First-principles data

| Formula | Symmetry | Theory | Result | experiment |
|---|---|---|---|---|
| Hf4SnPbAs6 | I-42m | DFT-r2SCAN | C33 197.1 GPa; C44 24.05 GPa; polycrystalline Poisson's ratio ν (Hill average) 0.322; longitudinal sound speed in the polycrystalline material 4.069 km s⁻¹; polycrystalline transverse sound velocity 2.085 km s⁻¹; θD from elastic constants 254.2 K | - |
| Hf2NbSe2Te4 | P3m1 | HSE06+D3(BJ) | C33 70.83 GPa; C44 28.70 GPa; polycrystalline Poisson's ratio ν (Hill average) 0.172 | - |
| Cu3GaS4 | I-42m | DFT-PBEsol | C33 117.2 GPa; C44 37.97 GPa; polycrystalline Poisson's ratio ν (Hill average) 0.373; longitudinal sound speed in the polycrystalline material 5.244 km s⁻¹; polycrystalline transverse sound velocity 2.361 km s⁻¹; θD from elastic constants 304.9 K | - |
| TaGeP | P4/nmm | HSE03 | C33 433.8 GPa; C44 98.81 GPa; polycrystalline Poisson's ratio ν (Hill average) 0.224; longitudinal sound speed in the polycrystalline material 5.807 km s⁻¹; polycrystalline transverse sound velocity 3.465 km s⁻¹; θD from elastic constants 454.9 K | - |
| NiAu2Sn2 | P-6m2 | DFT-PBEsol | C33 210.6 GPa; C44 20.79 GPa; polycrystalline Poisson's ratio ν (Hill average) 0.385; longitudinal sound speed in the polycrystalline material 3.567 km s⁻¹; polycrystalline transverse sound velocity 1.542 km s⁻¹; θD from elastic constants 195.0 K | - |
| HfV3P2 | I4mm | DFT-PBEsol | C33 366.1 GPa; C44 97.20 GPa; polycrystalline Poisson's ratio ν (Hill average) 0.352 | - |
| NbRh3Al2 | P4/mmm | DFT-PBEsol | C33 352.5 GPa; C44 134.4 GPa; polycrystalline Poisson's ratio ν (Hill average) 0.276; longitudinal sound speed in the polycrystalline material 6.490 km s⁻¹; polycrystalline transverse sound velocity 3.609 km s⁻¹; θD from elastic constants 498.0 K | - |
| RbSr2TlI6 | R3 | DFT-PBEsol | C33 15.79 GPa; C44 5.73 GPa; maximum phonon frequency at Γ (simulation cell) 123.2 cm-1; polycrystalline Poisson's ratio ν (Hill average) 0.379; longitudinal sound speed in the polycrystalline material 2.176 km s⁻¹; polycrystalline transverse sound velocity 0.962 km s⁻¹ | - |
| Ti2RhPtSi2 | P-6m2 | DFT-PBEsol | C33 237.9 GPa; C44 40.08 GPa; polycrystalline Poisson's ratio ν (Hill average) 0.360; longitudinal sound speed in the polycrystalline material 5.665 km s⁻¹; polycrystalline transverse sound velocity 2.646 km s⁻¹; θD from elastic constants 367.8 K | - |
| Pt4Pd6LiZn | I4/mmm | DFT-PBEsol | C33 221.1 GPa; C44 92.72 GPa; polycrystalline Poisson's ratio ν (Hill average) 0.353; longitudinal sound speed in the polycrystalline material 4.405 km s⁻¹; polycrystalline transverse sound velocity 2.099 km s⁻¹; θD from elastic constants 290.1 K | - |
| ZrTaP | P-62m | DFT-PBEsol | C33 306.6 GPa; C44 129.5 GPa; polycrystalline Poisson's ratio ν (Hill average) 0.281; longitudinal sound speed in the polycrystalline material 5.681 km s⁻¹; polycrystalline transverse sound velocity 3.135 km s⁻¹; θD from elastic constants 408.4 K | - |
| Nb2V3Al | R-3m | DFT-PBEsol | C33 334.5 GPa; C44 83.09 GPa; directionally averaged bare plasma frequency 3.996 eV; free-carrier plasma energy in the ab plane 4.006 eV; bare c-axis plasma frequency ωp,c 3.976 eV; orientationally averaged ρλ figure of merit 9.782 10⁻¹⁶ Ω m² | - |
| HfPtS3Te | P3m1 | rVV10 | C33 36.90 GPa; C44 11.22 GPa; polycrystalline Poisson's ratio ν (Hill average) 0.258 | - |
| MgHg2Zn2Se5 | I-4m2 | DFT-PBEsol | C33 71.73 GPa; C44 26.00 GPa; polycrystalline Poisson's ratio ν (Hill average) 0.349; longitudinal sound speed in the polycrystalline material 3.603 km s⁻¹; polycrystalline transverse sound velocity 1.735 km s⁻¹; θD from elastic constants 197.1 K | - |
| CuAsS | P-3m1 | DFT-PBEsol | C33 172.3 GPa; C44 26.38 GPa; polycrystalline Poisson's ratio ν (Hill average) 0.368; longitudinal sound speed in the polycrystalline material 4.752 km s⁻¹; polycrystalline transverse sound velocity 2.173 km s⁻¹; θD from elastic constants 274.2 K | - |
| Y2Ru3Cu | R-3m | DFT-PBEsol | C33 239.5 GPa; C44 50.29 GPa; directionally averaged bare plasma frequency 3.904 eV; free-carrier plasma energy in the ab plane 4.147 eV; bare c-axis plasma frequency ωp,c 3.368 eV; orientationally averaged ρλ figure of merit 11.62 10⁻¹⁶ Ω m² | - |
| ordered HfSe1.5Te0.5 | P3m1 | rVV10 | C33 42.85 GPa; C44 11.17 GPa; polycrystalline Poisson's ratio ν (Hill average) 0.238 | - |
| InAl3PSb3 | R3m | DFT-PBEsol | C33 104.1 GPa; C44 25.83 GPa; maximum phonon frequency at Γ (simulation cell) 358.4 cm-1; polycrystalline Poisson's ratio ν (Hill average) 0.281; Vickers hardness (empirical model) 4.389 GPa; longitudinal sound speed in the polycrystalline material 4.659 km s⁻¹ | - |
| ReNi8 | I4/mmm | DFT-PBEsol | C33 346.5 GPa; C44 152.6 GPa; polycrystalline Poisson's ratio ν (Hill average) 0.310; longitudinal sound speed in the polycrystalline material 5.957 km s⁻¹; polycrystalline transverse sound velocity 3.124 km s⁻¹; θD from elastic constants 470.9 K | - |
| Hf3ScAg4 | I4mm | DFT-PBEsol | C33 154.9 GPa; C44 79.76 GPa; polycrystalline Poisson's ratio ν (Hill average) 0.304; longitudinal sound speed in the polycrystalline material 4.142 km s⁻¹; polycrystalline transverse sound velocity 2.198 km s⁻¹; θD from elastic constants 274.6 K | - |
| Zr2SiPTe2 | P-4m2 | rVV10 | C33 50.83 GPa; C44 18.04 GPa; polycrystalline Poisson's ratio ν (Hill average) 0.235 | - |
| Zn2Sc2Zr | I4/mmm | DFT-HSE06 | C33 125.0 GPa; C44 73.19 GPa; polycrystalline Poisson's ratio ν (Hill average) 0.214; longitudinal sound speed in the polycrystalline material 5.316 km s⁻¹; polycrystalline transverse sound velocity 3.205 km s⁻¹; θD from elastic constants 387.5 K | - |
| ZrTiCuIn | P4mm | DFT-PBEsol | C33 152.4 GPa; C44 72.09 GPa; directionally averaged bare plasma frequency 3.593 eV; free-carrier plasma energy in the ab plane 3.819 eV; bare c-axis plasma frequency ωp,c 3.090 eV; orientationally averaged ρλ figure of merit 13.63 10⁻¹⁶ Ω m² | - |
| Ti2PdAgAl2 | P-6m2 | DFT-PBEsol | C33 192.0 GPa; C44 36.25 GPa; directionally averaged bare plasma frequency 4.211 eV; free-carrier plasma energy in the ab plane 2.392 eV; bare c-axis plasma frequency ωp,c 6.462 eV; orientationally averaged ρλ figure of merit 10.43 10⁻¹⁶ Ω m² | - |
| SrSi2 (strontium disilicide) | P63mc | SOGGA | C33 107.0 GPa; C44 42.65 GPa; polycrystalline Poisson's ratio ν (Hill average) 0.243; longitudinal sound speed in the polycrystalline material 5.822 km s⁻¹; polycrystalline transverse sound velocity 3.394 km s⁻¹; θD from elastic constants 391.5 K | SrSi2 (P4332): Debye temperature 380 K (polycrystal, from elastic constants, quoted from Hashimoto et al.) |
| Ba2Mg2P2O | I4/mmm | DFT-PBEsol | C33 64.85 GPa; C44 21.91 GPa; polycrystalline Poisson's ratio ν (Hill average) 0.207; longitudinal sound speed in the polycrystalline material 4.582 km s⁻¹; polycrystalline transverse sound velocity 2.784 km s⁻¹; θD from elastic constants 327.2 K | - |
| Hg2PtCu3 | P-3m1 | DFT-PBEsol | C33 306.9 GPa; C44 40.84 GPa; polycrystalline transverse sound velocity 1.697 km s⁻¹; θD from elastic constants 234.6 K | - |
| BaIr2Sn2 | I4/mmm | DFT-PBEsol | C33 101.3 GPa; C44 47.68 GPa; polycrystalline Poisson's ratio ν (Hill average) 0.274; longitudinal sound speed in the polycrystalline material 3.624 km s⁻¹; polycrystalline transverse sound velocity 2.023 km s⁻¹; θD from elastic constants 234.9 K | - |
| SrNiBr6 | R-3m | DFT-PBEsol | C33 62.06 GPa; C44 20.58 GPa; polycrystalline Poisson's ratio ν (Hill average) 0.265; longitudinal sound speed in the polycrystalline material 2.500 km s⁻¹; polycrystalline transverse sound velocity 1.413 km s⁻¹; θD from elastic constants 153.8 K | - |
| CaLaAg2As2 | P-3m1 | DFT-PBEsol | C33 66.67 GPa; C44 34.62 GPa; directionally averaged bare plasma frequency 3.019 eV; free-carrier plasma energy in the ab plane 3.402 eV; bare c-axis plasma frequency ωp,c 2.049 eV; orientationally averaged ρλ figure of merit 24.96 10⁻¹⁶ Ω m² | - |
| AlSiO3 | P-31m | HISS | C33 278.2 GPa; C44 68.39 GPa; polycrystalline Poisson's ratio ν (Hill average) 0.257; longitudinal sound speed in the polycrystalline material 9.863 km s⁻¹; polycrystalline transverse sound velocity 5.641 km s⁻¹; θD from elastic constants 849.2 K | - |
| LaY4Cu | P4/mmm | DFT-HSE06 | C33 65.73 GPa; C44 27.21 GPa; polycrystalline Poisson's ratio ν (Hill average) 0.272; longitudinal sound speed in the polycrystalline material 3.725 km s⁻¹; polycrystalline transverse sound velocity 2.086 km s⁻¹; θD from elastic constants 221.3 K | - |